Simulation summary

At the DFT-LDA level, alpha-tetrafluoromethane in C2/c (external pressure of 0.5 GPa) shows a volume of 10.7 Å³ per atom. In experiments on CF4 (C2/c) at ambient pressure, the volume is 13.28 Å³/atom (diffraction).
At the HSE06 hybrid DFT level, magnesium orthosilicate (Mg2SiO4) in I4/mmm shows a theoretical band gap of 5.36 eV. In the lab, Mg2SiO4 (forsterite, Pnma) shows a band gap of 8.7 eV (300 K, normal-incidence specular reflectance).
According to OFR2, CeNi in Cmcm has a volume of 19.4 Å³ per atom.
At the DFT (PBEsol) level, Al6P2AsSb3 in P3m1 shows a bulk modulus of 64 GPa.
According to HSE06 hybrid DFT, CaBi2TiO6 in R3 (external pressure of 16 GPa) has a mean electron effective mass of 0.94 electron masses.
At the rev-vdW-DF2 level, Bi2Se3 in P-3m1 shows a bulk modulus of 31 GPa. In the lab, Bi2Se3 (rhombohedral tetradymite, R-3m) shows a bulk modulus of 53 GPa (300 K, high-pressure powder XRD).
According to LAK, C49 zirconium disilicide has a density of states within about 0.2 eV of the Fermi level of 0.229 states/eV per atom.
At the DFT-LDA level, Mn3Pd7 in C2/m (alternating spin-up and spin-down (010) planes) shows a net magnetic moment of 0.00 μB per atom.
According to LAK, Ag2CdSiS3Te in Cm has a volume of 25.8 Å³ per atom.
According to DFT (PBEsol), calcium fluoride (CaF2) in Fm-3m ((110) in-plane biaxial strain of -1.5%) has a mean electron effective mass of 0.55 electron masses.
According to rev-vdW-DF2, bismuth(III) telluride (Bi2Te3) in C2/m (external pressure of 1 GPa) has a density of states within about 0.2 eV of the Fermi level of 0.075 states/eV per atom.
According to WC, Ag2Al in I4/mmm has a theoretical band gap of 0.00 eV.
According to B3LYP, ordered In0.25Ga0.75N in Pmm2 has a theoretical smallest direct gap of 2.401 eV. Experiment gives In0.25Ga0.75N (alloy, wurtzite, P63mc) a band gap of 2.71 eV (film, spectroscopic ellipsometry).
At the r2SCAN meta-GGA level, YNiIn in C2/m shows a density of states within about 0.2 eV of the Fermi level of 0.597 states/eV per atom and an energy relative to the P-62m structure of 25.32 meV/atom.
At the r2SCAN+rVV10 level, C4H5NO4S in P-1 shows a volume of 9.7 Å³ per atom. Measurements on it find a volume of 10.29 Å³/atom (150 K, diffraction).
At the DFT-LDA level, CaSn2Te3 in P-3m1 ((0001) in-plane biaxial strain of -2%) shows a hole mass (harmonic mean over directions) of 0.092 m_e, an energy relative to the unstrained cell of 5.292 meV/atom and a mean in-plane stress, positive in tension of -1.396 GPa.
According to r2SCAN+rVV10, VWB4 in Pmma has a volume of 8.2 Å³ per atom.
At the r2SCAN+D3(BJ) level, Hf4Ni4BiSb3 in Fmm2 shows a volume of 20.8 Å³ per atom.
At the HSE06 hybrid DFT level, Mg2MnCl6 in C2/m (ferromagnetically ordered) shows a theoretical band gap of 4.89 eV.
At the DFT (PBEsol) level, TiNbS4 in C2/m shows a mean distance from the S site to its first shell of neighbours of 2.405 Å.
According to PBEsol+DMFT, Co3Al2 in R-3m (+1.6% uniaxial strain along [0001]) has a largest lasting moment of a d shell in the paramagnet of 0.551 μB, a largest instantaneous moment of a d shell of 1.480 μB and a mass enhancement of the quasiparticles of 1.947.
At the DFT (PBEsol) level, Sc2TaCo in Imm2 shows a volume of 17.6 Å³ per atom.
According to PET-OMat-S (machine-learned potential), ordered Hf0.75Ti0.25Fe2 in R3m has a bulk modulus of 114 GPa.
According to DFT (PBEsol), Mg3NbAu4 in P4/mmm ((001) in-plane biaxial strain of +2%) has an energy relative to the unstrained cell of 3.868 meV/atom and a mean in-plane stress, positive in tension of 1.445 GPa.